Calculations on HfPt2Se5Te (Cm) with PBE+D3(BJ) yield a cell volume per atom of 22.7 Å³ per atom.
With r2SCAN, we obtain for the (100) surface of W3Ge2Si4 (Fmm2) (4.6 Å film) (remark: doubtful: it includes the strain energy of another functional's geometry) an E_surf of 2.07 J/m².
Calculations on neutral Co on the Mo site (Co_{Mo}) in HfMoCo4 (F-43m) (24-atom host supercell) with PBE yield a DOS within ~0.4 eV of EF of 1.524 states/eV per atom, a spin polarization near the Fermi level of -19.32 %, a net magnetic moment of the simulation cell (spin only) of 12.76 μ_B and a largest single-site spin moment (m_max) of 1.534 μ_B.
With PBEsol, we obtain for a Sn atom occupying an As lattice site (Sn_{As}) (8-fold site) in YCuAs2 (P4/nmm) (substituted fraction x = 1/16) a DOS within ~0.4 eV of EF of 0.226 states/eV per atom.
Calculations on B2 NiAl with PW91 (remark: doubtful: it includes the strain energy of another functional's geometry) yield an enthalpy of formation of -0.68 eV/atom. Experiment gives it a formation enthalpy of -0.6872 eV/atom (solution calorimetry).
With PBE, we obtain for ordered InP0.5Sb0.5 (11-20) (P3m1) (8.7 Å thick) a conduction band minimum below the vacuum level of 3.83 eV.
Calculations on Hf5ZrCN5 (Cm) with PBEsol yield an enthalpy of formation of -1.85 eV/atom.
Calculations on the neutral Mg vacancy (V_{Mg}) in MgSiO3 (C2/m) (30-atom host supercell) with PBE+D3(BJ) yield a calculated maximum gap around the Fermi energy of 4.086 eV and a calculated gap between the highest occupied and lowest unoccupied levels of 0.000 eV. When undoped MgSiO3 (enstatite, Pbca) is measured, the band gap is 8.8 eV (300 K, normal-incidence specular reflectance).
With LDA, we obtain for Zn4S2SeTe (010) (Cm) (4.0 Å thick) a conduction band minimum below the vacuum level of 3.33 eV.
Calculations on Li2TaNbO6 (R3) with WC yield a mixing energy relative to LiTaO3 and LiNbO3 in the R3c structure of 1.322 meV/atom.
With PBEsol, we obtain for Fe3Ni2 (0001) (R-3m) (4.0 Å thick) an E_surf of 2.56 J/m².
With PBE+SOC, we obtain for a (001) film of Au (about 12 Å thick) a DOS within ~0.2 eV of EF of 0.310 states/eV per atom.
Calculations on the (110) surface of AlN (F-43m) (9.3 Å film) with PBEsol yield an E_surf of 2.44 J/m².
Calculations on rock-salt BaTe (110) (14.7 Å thick) with PBEsol yield an ionization potential of 3.98 eV. In experiments on BaTe (cubic, Fm-3m), the ionisation energy is 4.8 eV (298 K, photoelectric threshold).
With PBE, we obtain for Ga3PAsSb (P3m1) an a of 4.119 Å, a c of 10.12 Å, a crystallographic density Dx of 4.880 g/cm3, an avg. NN distance rNN of 2.474 Å and a minimum atomic pair distance r_min of 2.378 Å.
Calculations on SnSi2O6 (C2/c) with PBE yield an average distance between Sn and its 6 nearest neighbours of 2.093 Å.
Calculations on the (11-20) surface of InScN2 (P3m1) (7.1 Å film) with PBEsol yield a calculated direct band gap of 1.481 eV.
With RPBE, we obtain for ordered K0.5Na0.5Au (110) (P4/mmm) (5.3 Å thick) an E_surf of 0.26 J/m².
With r²SCAN+rVV10, we obtain for neutral Ir on the Cu site (Ir_{Cu}) (site 1 of 2) in IrRhCu6 (P-6m2) (24-atom host supercell) a DOS within ~0.4 eV of EF of 0.814 states/eV per atom.
Calculations on GaAlWO6 (100) (P-421m) (4.6 Å thick) with PBE0@PBE yield an ionization potential of 9.38 eV.
With MS2, we obtain for stannite Cu2HgSiTe4 (I-42m) a calculated gap between the highest occupied and lowest unoccupied levels of 0.171 eV.
Calculations on a N atom occupying an O lattice site (N_{O}) (next to 3 Mg and 1 Zn) in ordered Mg0.5Zn0.5O (R3m) (in-plane biaxial strain of +3%, (0001) orientation (pseudocubic {111}), 1-in-14 substitution) with PBE yield a net magnetic moment of the simulation cell (spin only) of 1 μ_B.
With r2SCAN, we obtain for β-FeB (Pnma) a magnetic moment per atom of 0.96 μ_B/atom. In experiments on FeB (Pnma), the saturation moment per atom is 0.56 μB (FeB type, bulk magnetic measurements).
Calculations on the neutral Br vacancy (Vac_{Br}) in ScV2N2Br (P-6m2) (24-atom host supercell) with PBEsol yield a DOS within ~0.4 eV of EF of 0.765 states/eV per atom, a spin polarization near the Fermi level of 9.95 %, a net magnetic moment of the simulation cell (spin only) of 5.731 μ_B and a largest single-site spin moment (m_max) of 0.966 μ_B.